Crystal & Space group & System & Method & Result & experiment \\
\hline
Zr₂N₂S & P6₃/mmc, hexagonal & - & DD-r²SCANH with spin-orbit coupling & DD-r²SCANH direct–fundamental gap difference E_g,dir − E_g 1.16 eV & - \\
Y2Pt2In & P4/mbm & - & r2SCAN & solar absorptance of a flat surface 40 %; plasmonic quality factor −ε_1/ε_2 at 633 nm 0.03; reflectivity R(λ = 633 nm) 52 %; luminous transmittance in daylight (10 nm film) 28 % & - \\
Ac2Zr3O9 & P-1 & - & r2SCAN & total (electronic + ionic) dielectric constant 32.8 & - \\
MoIn₂S₂ & P3m1, trigonal & wavelength: 633, thickness: 10 & r²SCAN+rVV10, from the optical spectrum & intraband plasma frequency 5.92 eV & - \\
MgGe₂As₂S₂ & R3̄m, rhombohedral & - & HSE06 & calculated smallest valence-to-conduction band separation at the same k-point 1.83 eV & - \\
HfGe & Cmcm, orthorhombic & - & PBEsol & volume 17.8 Å³/atom & - \\
barium thorate (BaThO₃) & P4/mbm, tetragonal & - & r2SCAN & theoretical density 7.52 g cm⁻³; decomposition energy (negative if stable) 44 meV per atom; cohesive energy of the solid 6.89 eV/atom & BaThO3 (phase not stated): density 7.66 g/cm³ \\
NeHfCl₃ & P6₃/mmc, hexagonal & - & r²SCAN+rVV10 & volume 25.7 Å³/atom & - \\
AuLuGe & P6₃mc, hexagonal & - & anisotropic Eliashberg theory in PBEsol & anisotropic Eliashberg T_c 0.0 K & - \\
CuThLiP₂ & P3m1, trigonal & - & r2SCAN & net magnetic moment μ 0.00 μB/atom & - \\
antimony tribromide (SbBr₃) & R3̄, rhombohedral & - & r2SCAN & electronic dielectric constant 4.37 & - \\
ScCuSeS & P3m1, trigonal & - & r²SCAN, of the electrons alone, at long wavelengths & refr. index 3.140; birefringence 0.082 & - \\
Zn₂Nb & Fd3̄m, cubic & - & r2SCAN & enthalpy of formation -0.23 eV/atom & - \\
BiNbO4 & C2/c & - & r2SCAN & theoretical density 7.26 g cm⁻³; cohesive energy of the solid 5.63 eV/atom & BiNbO4 (phase not stated): density 7.297 g/cm³ (from XRD lattice parameters) \\
BaN₃Cl & P2₁/m, monoclinic & - & r²SCAN, of the electrons alone & birefringence 0.333; refr. index 1.769 & - \\
cesium auride oxide (Cs₃AuO) & P6₃/mmc, hexagonal & - & r²SCAN, of the electrons alone, at long wavelengths & refr. index 2.060; birefringence 0.120 & - \\
PbIn & R3̄m, rhombohedral & - & anisotropic Eliashberg theory in r²SCAN & T_c (anisotropic Eliashberg, r2SCAN) 6.2 K & PbIn (phase not stated): superconducting temperature 6.65 K \\
layered LiRhO2 & R-3m & temperature: 300 & Boltzmann equation in r²SCAN & directionally averaged lattice contribution to the thermal conductivity at 300 K (DFT, r2SCAN) 6.3 W/mK & - \\
Ir₃Ta₂Zr₃S & P6₃/mcm, hexagonal & - & a learned potential, at 300 K with vibrations, on a structure that the potential relaxed and DFT didn't & MLIP atomic volume at 300 K with phonon contributions 17.40 Å³/atom & - \\
elpasolite Cs2NaBiF6 & Fm-3m & - & HSE06 & volume 19.8 Å³/atom & volume 19.40 Å³/atom (diffraction) \\
Ruddlesden-Popper Ba2PbO4 & I4/mmm & - & r²SCAN+rVV10 & theoretical density 7.37 g cm⁻³; decomposition energy (negative if stable) -21 meV per atom; cohesive energy of the solid 4.97 eV/atom & density 7.34 g/cm³ (tetragonal) \\
LaAs2 & Cc & - & r2SCAN & electronic dielectric permittivity ε_el (r2SCAN meta-GGA) 16.87 & - \\
Ba2DySbO6 & Fm-3m & temperature: 300 & Boltzmann equation in r²SCAN & orientation-averaged phonon thermal conductivity at 300 K from r²SCAN Boltzmann transport calculations 2.59 W/mK; smallest eigenvalue of the κ_L tensor at 300 K (r2SCAN-BTE) 2.59 W/mK; lattice thermal conductivity anisotropy ratio κ_max/κ_min at 300 K (BTE, r2SCAN) 1.00; average phonon linewidth-to-frequency ratio at 300 K from the Boltzmann transport equation with r2SCAN 4.5 %; relative coherence contribution to the lattice thermal conductivity at 300 K (BTE, r2SCAN) 13 % & - \\
cubic strontium germanate & - & - & HSE06 & calculated smallest valence-to-conduction band separation at the same k-point 2.81 eV; theoretical density 6.32 g cm⁻³; decomposition energy (negative if stable) 123 meV per atom & smallest direct gap 3.5 eV (cubic perovskite); SrGeO3 (triclinic, P-1): density 4.47 g/cm³ (direct density measurement) \\